Computed values

indium monophosphide
functional: PBE
volume: 26.4 Å³/atom
measured: volume = 25.41 Å³/atom (diffraction)

Li2In (Cmcm)
functional: PW91
elastic Debye temperature θD: 279.1 K

FeAsS (P21/c)
functional: LDA
volume: 13.6 Å³/atom
measured: volume = 14.62 Å³/atom (diffraction)

ZrGeSi2O8 (C2), -4.5% (100) biaxial strain
functional: SevenNet-0 (machine-learned potential)
volume: 16.8 Å³/atom

NaLiTaNbO6 (R3), +2% biaxial strain in the (10-10) plane
functional: PET-OMAD-S (machine-learned potential)
ΔE vs. the undeformed cell: 6.507 meV atom⁻¹
average in-plane normal stress (+ tensile, − compressive): 4.341 GPa

InBAlN3 (P2_1), uniaxial strain ε = -2.4% along [010]
functional: MACE-MPA-0 (machine-learned potential)
ΔE vs. the undeformed cell: 3.933 meV atom⁻¹
axial stress under uniaxial loading (tensile positive): -5.231 GPa

wurtzite gallium(III) antimonide (P6_3mc)
functional: BLYP
remark: doubtful
elastic constant C44: 20.93 GPa
νH: 0.216
Vickers hardness (empirical model): 3.731 GPa
aggregate compressional wave velocity VP: 3.713 km s⁻¹
isotropic aggregate VS: 2.235 km s⁻¹
elastic Debye temperature θD: 231.4 K
measured: GaSb (F-43m): Knoop hardness = 450 kgf/mm² (25 g load, orientation-dependent), longitudinal speed of sound = 4.3 km/s, transverse speed of sound = 2.52 km/s; GaSb (sphalerite, F-43m): Poisson's ratio = 0.3; GaSb (zincblende, F-43m): Debye temperature = 266.1 K (from elastic constants, referred to 0 K)

AlB5N6 (P-6m2)
functional: revPBE+D3(BJ)
computed band-gap energy: 2.17 eV

Lu2AsPO8 (I-4m2)
functional: PBEsol
modulus of rigidity (Hill average): 70.57 GPa
Young's modulus E in the Hill approximation: 184.1 GPa
elastic constant C11: 282.5 GPa
elastic constant C12: 46.07 GPa
elastic constant C13: 103.8 GPa

PtAuAg2Zn4 (Pmmm)
functional: r2SCAN
density of states within about 0.2 eV of the Fermi energy: 0.272 states/eV per atom

BaMnGe (P4/nmm), -2.4% (001) biaxial strain
functional: LDA
density of states within about 0.2 eV of the Fermi energy: 0.708 states/eV per atom
largest atomic spin magnetic moment: 3.010 μ_B
measured: unstrained BaMnGe (P4/nmm): ordered moment = 3.7 μB (powder, for Mn, neutron diffraction)

hexagonal caesium magnesium chloride (P6_3/mmc), -3% (0001) biaxial strain
functional: optB88-vdW
ΔE vs. the undeformed cell: 10.14 meV atom⁻¹
average in-plane normal stress (+ tensile, − compressive): -1.845 GPa

Mg2GeZnO4 (R3m)
functional: PBE
CBM effective mass: 0.28 mₑ

GdNi2Si3 (P6/mmm)
functional: PET-OMat-S (machine-learned potential)
formation energy per atom: -0.62 eV/atom

MoTe4Br (P-1), at 4 GPa
functional: r2SCAN+D3(BJ)
volume: 27.0 Å³/atom

CrHg6 (Fm-3m)
functional: BLYP
density of states within about 0.2 eV of the Fermi energy: 0.449 states/eV per atom
near-EF spin polarization: 13.21 %
largest atomic spin magnetic moment: 3.806 μ_B

9R Li (R-3m), +1% uniaxial strain along [0001]
functional: BLYP
remark: without LO-TO splitting
maximum zone-center phonon frequency (no LO-TO splitting): 271 cm-1

Mn3Fe3Ni4 (P4/mmm), +3.6% uniaxial strain along [110]
functional: PET-OMat-S (machine-learned potential)
ΔE vs. the undeformed cell: 4.504 meV atom⁻¹
axial stress under uniaxial loading (tensile positive): 3.670 GPa

3C-carborundum (F-43m), -1.5% [001] uniaxial strain, lateral dimensions fixed
functional: SCAN
computed minimum direct band gap: 5.065 eV
measured: unstrained SiC (cubic, F-43m): smallest direct gap = 6.0 eV (300 K)

Ba2SrTi3O9 (Cmmm), under biaxial strain of +2% in the (001) plane, other dimensions fixed
functional: rigid-ion Morse (force field)
ΔE vs. the undeformed cell: 10.64 meV atom⁻¹
average in-plane normal stress (+ tensile, − compressive): 6.420 GPa

W2MoO9 (Cmmm), +1% (001) biaxial strain
functional: PBEsol
computed minimum direct band gap: 0.931 eV

SrSnS3 (Pnma)
functional: MACE-MPA-0 (machine-learned potential)
volume: 24.3 Å³/atom

YCd4PO4 (P4/mmm)
functional: PBE
density of states at the Fermi level: 0.018 states/eV per atom
modulus of rigidity (Hill average): 35.27 GPa
Young's modulus E in the Hill approximation: 93.22 GPa
elastic constant C11: 149.1 GPa
elastic constant C12: 86.62 GPa
elastic constant C13: 46.73 GPa

CoPt3AgCd3 (P4mm), at the lattice parameters of CoNi3AgCd3
functional: PBE
average nearest-neighbor distance ⟨dNN⟩: 2.687 Å
mean distance between the Pt site and its first-shell neighbors: 2.781 Å